Computed values

rhombohedral Sr<sub>2</sub>PtAl (space group R3m) by BEEF-vdW -> volume per atom 34 A^3/atom
tetragonal ordered Nb<sub>4</sub>Al<sub>0.5</sub>Ga<sub>0.5</sub>Ge (space group P422) by HSE12s -> electronic density of states near the Fermi level (within about 0.4 eV) 0.560 states/eV per atom
monoclinic Ca<sub>2</sub>ScWO<sub>6</sub> (space group C2/m) by LDA -> E<sub>form</sub> -3.3 eV atom⁻¹
cubic K<sub>2</sub>NaAgF<sub>6</sub> (space group Fm-3m) by r2SCAN (remark: doubtful: a missing or small moment may come from starting with too little spin, or none) -> E<sub>form</sub> -2.3 eV atom⁻¹
cubic Cr<sub>2</sub>Co (space group Fd-3m), (111) plane strained biaxially by -0.5% by PBEsol -> softest optical mode frequency at q = 0 (negative if unstable) 141.9 cm⁻¹
tetragonal ordered ZrIn<sub>0.5</sub>Al<sub>0.5</sub> (space group P4/mmm) by r2SCAN+SOC -> E<sub>form</sub> -0.5 eV atom⁻¹
trigonal NaCaLaF<sub>6</sub> (space group P3) by r2SCAN -> volume per atom 13 A^3/atom
orthorhombic ordered Hg<sub>0.5</sub>Mg<sub>0.5</sub>Se (space group Pmc2<sub>1</sub>), (001) plane strained biaxially by +3.6% by HSE06 -> unit cell dimension a 4.464 angstrom, b lattice parameter 7.655 angstrom, length of lattice vector c 6.799 angstrom, mass per unit volume 5.472 g/cc, avg. NN distance r<sub>NN</sub> 2.627 angstrom, shortest bond length from Hg to its first coordination sphere 2.688 angstrom
orthorhombic ordered Cs<sub>0.5</sub>Rb<sub>0.5</sub>LiZnO<sub>2</sub> (space group C222) by r2SCAN -> E<sub>form</sub> -1.7 eV atom⁻¹
AgGaGeS4 (space group I-4) by DD-r2SCANH -> calculated energy gap 3.5 eV; vs measured: AgGaGeS4 (orthorhombic Fdd2): band gap = 2.84 eV (300 K)
monoclinic Zr<sub>2</sub>CoNi (space group P2<sub>1</sub>/m), (001) plane strained biaxially by -0.5% by EAM (force field) (remark: doubtful: it relaxed to a cell whose proportions differ from the given one's by over 8%; without LO-TO splitting) -> highest phonon wavenumber at q = 0 (without LO–TO splitting) 280 cm⁻¹
SiGe7 (space group P-4m2) by HSE06 -> calculated energy gap 0.8 eV
tetragonal B<sub>5</sub>N<sub>4</sub>As (space group I-4), constrained to the B<sub>5</sub>N<sub>4</sub>P lattice by r2SCAN -> avg. NN distance r<sub>NN</sub> 1.614 angstrom, mean distance d<sub>avg</sub> of the 4 nearest atoms from the As site 1.890 angstrom
orthorhombic Sc<sub>3</sub>SiTeSe (space group Imm2) by mBEEF -> calculated energy gap 0.0 eV
Ti2MoZn (space group Fm-3m) by r2SCAN+SOC -> volume per atom 15 A^3/atom
w-aluminium nitride, under uniaxial strain of +1% in the [0001] direction by PET-OMAD-S (machine-learned potential) -> volume per atom 11 A^3/atom; vs measured: unstrained AlN (P63mc): volume = 10.43 Å³/atom (diffraction)
wolframite-type scandium orthotantalate by PET-OMAD-S (machine-learned potential) -> isotropic shear modulus μ (Hill approximation) 71.18 GPa, E<sub>VRH</sub> 188.1 GPa, isotropic Poisson ratio (VRH) 0.321, longitudinal acoustic velocity (polycrystalline average) 6.240 km/s, transverse elastic wave velocity in the polycrystal 3.201 km/s, θ<sub>D</sub> from the mean sound velocity 472.2 K
Mg2OS (space group Pmmn) by r2SCAN -> calculated energy gap 3.9 eV
rhombohedral BeCd<sub>3</sub>S<sub>2</sub>Se<sub>2</sub> (space group R3m), (10-10) plane strained biaxially by +1% by r2SCAN (remark: doubtful) -> low-frequency dielectric constant 10
tetragonal NaRbS (space group P4<sub>2</sub>/mmc) by PET-OMAD-S (machine-learned potential) -> volume per atom 32 A^3/atom; vs measured: NaRbS (P4/nmm): volume = 27.78 Å³/atom (diffraction)
monoclinic Sr<sub>2</sub>SbAsH<sub>2</sub> (space group Pm) by GAM -> max. Γ phonon freq. (computed cell) 1961 cm⁻¹
cubic gallium orthotantalate (space group F-43m) by RPA@r2SCAN (remark: doubtful: it includes the strain energy of another functional's geometry) -> E<sub>form</sub> -2.5 eV atom⁻¹
tetragonal Ba<sub>2</sub>GaO<sub>3</sub>Cl (space group P4/nmm) by HSE06 -> calculated energy gap 3.4 eV
monoclinic ordered Cd<sub>0.5</sub>Hg<sub>0.25</sub>Zn<sub>0.25</sub>Te (space group Pm) by rev-vdW-DF2 -> E<sub>form</sub> -0.3 eV atom⁻¹